DFT results

GAM run on Sn4Zn2S3Se3 in P3m1, #156 (remark: doubtful) finished: mean high-frequency relative permittivity = 6.299, n_avg (long-wavelength limit, mean over directions) = 2.510
GAM run on SrCuRuGe2 in I-4m2, #119 finished: atomic volume = 19.6 Å³ per atom
DFT-PBEsol run on Ba3Lu2O7 in I4/mmm, #139 finished: atomic volume = 16.3 Å³ per atom
DFT-PBEsol run on Sc2InN3 in I4/mmm, at 10 GPa finished: calculated smallest valence-to-conduction band gap at the same k-point = 0.415 eV
PET-OMAD-S (machine-learned potential) run on Ba2SrZn in P4mm finished: single-crystal elastic constant C44 = 10.19 GPa, Poisson's ratio ν_H in the Hill approximation = 0.184, polycrystalline longitudinal sound velocity = 2.506 km s⁻¹, v_t (polycrystal) = 1.559 km s⁻¹, θ_D^el = 146.6 K
TM run on LiNbO3-type ZnPbO3 in R3c, #161 (remark: doubtful: the cell isn't fully relaxed) finished: heat of formation = -1.17 eV/atom
PET-MAD-S 1.6 (machine-learned potential) run on zinc-blende gallium mononitride, under biaxial strain of -3% in the (110) plane finished: E(ε) − E(0) = 27.49 meV per atom, direction-averaged in-plane stress σ_ip (positive for tension) = -13.35 GPa
DFT-PBEsol run on Ti3Sb in Pm-3n, #223 finished: atomic volume = 17.1 Å³ per atom [observed: volume = 17.76 Å³/atom (diffraction)]
r2SCAN+SOC run on V5Pd in Cmmm, #65, at p = 3 GPa finished: atomic volume = 13.2 Å³ per atom
DFT-PBEsol run on Sr5CaAg4In2 in C2/m, #12 finished: incompressibility = 34 GPa
PET-OMat-S (machine-learned potential) run on Heusler TiCu2Al, under biaxial strain of +1.6% in the (001) plane finished: atomic volume = 13.8 Å³ per atom [observed: unstrained TiCu2Al (Fm-3m): volume = 13.66 Å³/atom (diffraction)]
MACE-MPA-0+D3(BJ) (machine-learned potential) run on ScIn3O4Cl2Br2 in Fmm2, #42 finished: heat of formation = -1.93 eV/atom
DFT-r2SCAN run on Ga5P2As2Sb in R3m, #160, under biaxial strain of +1% in the (10-10) plane finished: E(ε) − E(0) = 2.242 meV per atom, direction-averaged in-plane stress σ_ip (positive for tension) = 1.514 GPa
MACE-MPA-0 (machine-learned potential) run on Y2Pt2Sn in Immm, #71 finished: heat of formation = -1.09 eV/atom
LDA (VWN) run on ScNb2Zn in P4/mmm, #123 (remark: doubtful) finished: ⟨v_F⟩ = 2.499 10⁵ m/s
HSE06+D3(BJ) run on gallium monosulfide in P6_3/mmc, #194, atoms initially in the NiAs-type arrangement (remark: doubtful: it includes the strain energy of another functional's geometry) finished: relative energy vs. the R-3m polymorph = 341.2 meV per atom